{"formula": "Li₈TeSe₃O₁₆", "sg": "P2, monoclinic", "case": "neutral vacant lithium site (site 5 of 5), 28-atom cell", "xc": "mTASK", "remark": "doubtful: the cell, or its vacuum, may be too small for this result", "calculated widest band gap in the vicinity of the Fermi level [eV]": 1.997, "calculated energy gap between occupied and unoccupied states [eV]": 1.997}
{"formula": "MgY₂S₄", "sg": "Cmc2₁, orthorhombic", "case": "neutral native sulfur interstitial, 42-atom cell", "xc": "HSEsol", "calculated widest band gap in the vicinity of the Fermi level [eV]": 2.242, "calculated energy gap between occupied and unoccupied states [eV]": 2.242, "lab value": "undoped MgY2S4 (phase not stated): band gap = 2.38 eV (monoclinic)"}
{"formula": "beta-Lu₂Si₂O₇", "xc": "r2SCAN0", "calculated widest band gap in the vicinity of the Fermi level [eV]": 7.631, "calculated energy gap between occupied and unoccupied states [eV]": 7.631, "lab value": "optical gap = 7.15 eV (10 K, exciton peak in synchrotron VUV luminescence excitation)"}
{"formula": "chalcostibite CuSbS2", "sg": "Pnma", "xc": "HSE", "calculated widest band gap in the vicinity of the Fermi level [eV]": 1.669, "calculated energy gap between occupied and unoccupied states [eV]": 1.669, "lab value": "band gap = 1.5 eV (approximate)"}
{"formula": "KLi2As", "sg": "R-3m", "xc": "MS0", "calculated widest band gap in the vicinity of the Fermi level [eV]": 1.100, "calculated energy gap between occupied and unoccupied states [eV]": 1.100}
{"formula": "Bi₂Sb₂Se₃Te₃", "case": "iodine at the selenium position (3-fold site) in a sheet, 1 in 6", "xc": "HSE", "calculated widest band gap in the vicinity of the Fermi level [eV]": 0.684, "calculated energy gap between occupied and unoccupied states [eV]": 0.000}
{"formula": "WO3", "sg": "P63/mcm", "case": "P substituting for O (next to 1 W), 1 in 18", "xc": "AM05", "remark": "doubtful: the moment doesn't fit the electron count, so bands are partly filled on this k-mesh", "calculated widest band gap in the vicinity of the Fermi level [eV]": 0.306, "calculated energy gap between occupied and unoccupied states [eV]": 0.000, "lab value": "undoped WO3 (P21/c): band gap = 2.7 eV (indirect)"}
{"formula": "CsNaPbF₆", "sg": "P312, trigonal", "case": "neutral vacant fluorine site, 27-atom cell", "xc": "GW (G0W0@r2SCAN)", "remark": "doubtful", "calculated widest band gap in the vicinity of the Fermi level [eV]": 3.968}